Simulation summary

Crystal & Space group & Theory & V/N [Å³ per atom] & experiment \\
\hline
K2AgIn3Se6 & C2/c & r²SCANh & 31 & volume 29.69 Å³/atom (293 K, diffraction) \\
orthorhombic Ba2YCu3O7 & - & DFT (LDA) & 12 & volume 13.24 Å³/atom (diffraction) \\